According to DFT-PBEsol, the point defect Zr_{Ti} in AlCu2Ti (Fm-3m) (on 1 of 8 sublattice sites) has a DOS within ~0.4 eV of E_F of 0.449 states/eV per atom.
At the MS-PBEl level, a neutral H interstitial in PtNi6Ge (P-6m2) (24-atom cell) shows a DOS within ~0.4 eV of E_F of 0.994 states/eV per atom, an electron spin polarization in an energy window around E_F of -41.76 % and a largest atomic spin magnetic moment of 0.579 μ_B.
According to DFT (r2SCAN), the neutral point defect Pd_{Sn} in SnAuPd2 (P4/mmm) (simulation box of 32 atoms) has a DOS within ~0.4 eV of E_F of 0.417 states/eV per atom.
At the DFT (r2SCAN) level, a neutral Sb-on-In antisite (site 3 of 5) in In5Ga2As2Sb5 (R3m) (42-atom cell) shows a DOS within ~0.4 eV of E_F of 0.095 states/eV per atom.
At the r2SCAN+rVV10+SOC level, the neutral point defect Va_{Pt} in PtTa4 (I4/m) (simulation box of 25 atoms) shows a DOS within ~0.4 eV of E_F of 0.763 states/eV per atom.
According to DFT-PBEsol, the point defect Co_{Ru} in Ga2PdRu (Fm-3m) (on 1 of 8 sublattice sites) has a DOS within ~0.4 eV of E_F of 0.481 states/eV per atom, an electron spin polarization in an energy window around E_F of -0.32 % and a largest atomic spin magnetic moment of 0.433 μ_B.
According to optB88-vdW, Cu4Ag4Pt5Ru (P1) has a DOS within ~0.4 eV of E_F of 0.624 states/eV per atom.
According to DFT (LDA), SnWS4 (P1) has a DOS within ~0.4 eV of E_F of 0.439 states/eV per atom.
At the DFT-PBEsol level, a neutral Al-on-Hf antisite in HfTaAl4 (F-43m) (48-atom cell) shows a DOS within ~0.4 eV of E_F of 0.439 states/eV per atom.
At the DFT-PBEsol level, a neutral Zr vacancy in HfZrGe2 (R-3m) (28-atom cell) shows a DOS within ~0.4 eV of E_F of 0.371 states/eV per atom.
At the DFT-PBEsol level, the point defect Ag_{Ru} (site 3 of 3) in Ru5Y6Mg (C2/m) (on 1 of 10 sublattice sites) shows a DOS within ~0.4 eV of E_F of 0.544 states/eV per atom.
According to HSEsol, the point defect Li_{Cu} in CuRhIrSi (F-43m) (on 1 of 8 sublattice sites) has a DOS within ~0.4 eV of E_F of 0.230 states/eV per atom.
At the DFT-PBEsol level, Al4AgMgBa2 (C2/m) shows a DOS within ~0.4 eV of E_F of 0.689 states/eV per atom, a polycrystalline shear modulus in the Voigt-Reuss-Hill approximation of 22.62 GPa, an E_Hill of 56.98 GPa, a ΔH_mix relative to BaAgAl2 (R-3m) and BaMgAl2 (R-3m) of 4.186 meV/atom, a Poisson's ratio ν_H in the Hill approximation of 0.259 and a longitudinal wave speed c_L in a polycrystal of 4.224 km/s.
At the DFT-PBEsol level, the neutral point defect Va_{C} (site 3 of 3) in Ti5HfC3N3 (P4mm) (simulation box of 48 atoms) shows a DOS within ~0.4 eV of E_F of 0.324 states/eV per atom.
In experiments on LuFe4Al8 (I4/mmm), the ordered moment is 1.3 μB (for Fe). At the vdW-DF-C09 level, LuFe4Al8 (I4/mmm) shows a DOS within ~0.4 eV of E_F of 0.594 states/eV per atom, an electron spin polarization in an energy window around E_F of -25.67 % and a largest atomic spin magnetic moment of 1.412 μ_B.
At the DFT-PBEsol level, Y6AsBi3Sb2 (C2) shows a DOS within ~0.4 eV of E_F of 0.181 states/eV per atom and a ΔH_mix relative to Y6AsSb5 (C2/m) and Y6AsBi5 (C2/m) of 0.975 meV/atom.